Simulation summary

compound; space group; system; observed; theory; remark; maximum zone-center phonon frequency (no LO-TO splitting) [cm⁻¹]
BSb; F-43m; -; -; MACE-MPA-0+D3(BJ) (machine-learned potential); without LO-TO splitting; 462
4H-germanium; P63/mmc, no. 194; +1.12% shear strain between [1-100] and [0001]; unstrained Ge (diamond type, Fd-3m): highest zone-centre phonon = 301 cm⁻¹ (Raman scattering); GFN1-xTB (tight binding); without LO-TO splitting; 230
LiInO; P4/mmm, no. 123; +1.5% biaxial strain in the (001) plane, other dimensions held; -; GGA-PBEsol; without LO-TO splitting; 363
CuCdPdBa; F-43m, no. 216; -; -; SevenNet-0 (machine-learned potential); without LO-TO splitting; 119
Ti2NbHfO8; Cm, no. 8; -; -; SevenNet-l3i5 (machine-learned potential); without LO-TO splitting; 788
Ge3Si; P-6m2; +2% uniaxial strain along [0001]; -; GFN1-xTB (tight binding); without LO-TO splitting; 349
Sn2ZrBa3O9; P-3m1, no. 164; -; -; SevenNet-l3i5 (machine-learned potential); without LO-TO splitting; 742
Ru2ScNaO6; I-42m, no. 121; -; -; SevenNet-l3i5 (machine-learned potential); without LO-TO splitting; 698
ordered PbGe0.5Si2.5; Cmm2, no. 35; -; -; PET-OMat-S (machine-learned potential); without LO-TO splitting; 425
HfSSe; -; atomically thin sheet, +1% biaxial strain in its plane; -; GGA-PBEsol; without LO-TO splitting; 303
ε-cobalt monosilicide; -; -1.5% biaxial strain in the (001) plane; unstrained CoSi (B20 cubic, P213): highest zone-centre phonon = 423.4 cm⁻¹ (single crystal, 40 K, inelastic neutron scattering); PET-OMat-S+D3(BJ) (machine-learned potential); without LO-TO splitting; 472
WTi; Cmmm, no. 65; +3.6% shear strain between [010] and [100]; -; PET-MAD-S 1.6 (machine-learned potential); without LO-TO splitting; 227
Ni6Si2Ge; P-6, no. 174; -; -; PET-OMat-S (machine-learned potential); without LO-TO splitting; 391
HfSiO4; I-4m2; -0.75% biaxial strain in the (001) plane; unstrained HfSiO4 (I41/amd): highest zone-centre phonon = 1018 cm⁻¹ (Raman spectroscopy); DFT-LDA; without LO-TO splitting; 837
Cd5MgS3Se3; Pm, no. 6; -; -; MACE-MPA-0 (machine-learned potential); without LO-TO splitting; 312
GaCsF4; I-4m2, no. 119; -; -; GGA-PBEsol; without LO-TO splitting; 594
ordered Si0.5Ge0.25Sn0.25; P-4m2, no. 115; -2% uniaxial strain along [001]; -; GGA-PBEsol; without LO-TO splitting; 377
BiSbSe3; Cm, no. 8; -; -; PET-OMat-S+D3(BJ) (machine-learned potential); without LO-TO splitting; 200
Nb3VO8; C2/m; -; -; SevenNet-l3i5 (machine-learned potential); without LO-TO splitting; 638
MgGeN2 (magnesium germanium nitride); R3m, no. 160; -; -; AM05; without LO-TO splitting; 807
ReNiSr2O6; Fm-3m, no. 225; -; -; SevenNet-l3i5 (machine-learned potential); without LO-TO splitting; 808
ordered InP0.4As0.4Sb0.2; R3m, no. 160; -; -; MACE-MPA-0+D3(BJ) (machine-learned potential); without LO-TO splitting; 318
AlGa2ScO6; R3, no. 146; -; -; MACE-MPA-0 (machine-learned potential); without LO-TO splitting; 664
SnS2 (tin disulfide); -; atomically thin sheet, +4.5% biaxial strain in its plane; -; DFT-LDA; without LO-TO splitting; 329